DFT (PBEsol) run on Cd4Se3S (Cm) finished: computed band gap = 0.74 eV
HSE06 hybrid DFT run on Ba3 Bi1 N1 (Pm-3m, cubic) finished: computed band gap = 0.34 eV
DFT (PBEsol) run on AuMg, (110) film, about 9 Å thick finished: computed band gap = 0.00 eV
DFT (PBEsol) run on C2 F1 Sc3 (P-3m1, trigonal), (11-20) surface, thickness t = 6.6 Å finished: computed band gap = 0.73 eV
r2SCAN meta-GGA run on HfZrSi2, (001) film, about 12 Å thick (on the ordered crystal's own axes) finished: computed band gap = 0.00 eV
PBE0@PBE run on S2 Se1 Zn3 (P3m1, trigonal), (11-20) surface, thickness t = 3.9 Å finished: computed band gap = 4.57 eV
DFT (PBEsol) run on cobalt aluminide (R-3m, rhombohedral) finished: computed band gap = 0.00 eV; vs lab value: CoAl (Pm-3m): band gap 0 eV (metallic, no gap)
PBE+D3 run on AuBr (P42/ncm), sheet, 3 layers finished: computed band gap = 1.75 eV
HSEsol run on TiO2(B) (C2/m), (100) surface, 11.7 Å film finished: computed band gap = 4.40 eV; vs lab value: TiO2 (TiO2 (B), C2/m): band gap 3.0 eV (n-type)
HSE06@PBE run on MgSn3O4 (Amm2), sheet, 1 layer finished: computed band gap = 3.50 eV
r2SCAN meta-GGA run on Cu1 Pt1 (R-3m, rhombohedral), (10-11) surface, thickness t = 4.6 Å finished: computed band gap = 0.00 eV
AM05 run on rock-salt calcium sulfide, (110) surface, thickness t = 10.0 Å (remark: doubtful) finished: computed band gap = 1.40 eV; vs lab value: bulk CaS (Fm-3m): band gap 4.4 eV
RPBE+D3(BJ) run on CsCl-type cesium iodide, (110) surface, thickness t = 9.6 Å finished: computed band gap = 3.52 eV; vs lab value: bulk CsI (CsCl type, Pm-3m): band gap 6.1 eV (mostly low-temperature values)
rSCAN run on cobalt monophosphide, film with its surfaces parallel to the (100) planes, roughly 8 Å in thickness, outermost P sites occupied by B finished: computed band gap = 0.00 eV
PW91 run on cesium triiodide (Pnma, orthorhombic), (001) surface, thickness t = 5.2 Å finished: computed band gap = 1.98 eV; vs lab value: bulk CsI3 (Pnma): band gap 1.79 eV (single crystal)
r2SCAN meta-GGA run on rock-salt calcium telluride (Fm-3m, cubic), (001) surface, thickness t = 9.4 Å finished: computed band gap = 2.13 eV; vs lab value: bulk CaTe (Fm-3m): optical gap 4.1 eV
DFT (PBE) run on As1 Ga1 In1 Sb1 (R3m, rhombohedral), (11-20) surface, thickness t = 4.4 Å finished: computed band gap = 1.20 eV
revPBE run on cubic silver oxide (Pn-3m, cubic), (111) surface, thickness t = 8.2 Å finished: computed band gap = 0.53 eV; vs lab value: bulk Ag2O (Pn-3m): band gap 1.2 eV
HSE06@PBE run on Cs2 Se4 Te1 (C2/m, monoclinic) finished: computed band gap = 1.52 eV
revPBE run on wurtzite mercury telluride, (10-10) surface, thickness t = 4.0 Å finished: computed band gap = 1.01 eV; vs lab value: bulk HgTe (F-43m): band gap 0 eV (a semimetal, at an unstated temperature)
RPBE run on W, (001) film, about 8 Å thick, with Ag for the outermost W finished: computed band gap = 0.00 eV
revPBE run on ε-dititanium nitride (P4_2/mnm, tetragonal) finished: computed band gap = 0.00 eV
HSE06 hybrid DFT run on LuF3 (P-3m1), (11-20) surface, 7.7 Å film finished: computed band gap = 8.75 eV
DFT (PBE) run on ordered Ta0.5Nb0.5P (Cm, monoclinic), (010) surface, thickness t = 6.7 Å finished: computed band gap = 0.00 eV